First-principles data

| Compound | Symmetry | Theory | Result | observed |
|---|---|---|---|---|
| 2-manganese tetraphosphide | P1̄ | r2SCAN+rVV10 | volume 14.4 Å³/atom | volume 14.61 Å³/atom (diffraction) |
| LaPdCuSi2 | I-4m2 | DFT (r2SCAN) | ρ 6.84 g cm⁻³; energy relative to competing phases 0 meV/atom; E_coh 5.04 eV/atom; DOS at the Fermi level 0.36 per eV per atom | - |
| Ag2CdGeTe3Se | Cm | r2SCAN+rVV10 | incompressibility 45 GPa | - |
| PbCu₃O₆ | Cmmm | DFT (r2SCAN) | incompressibility 176 GPa | - |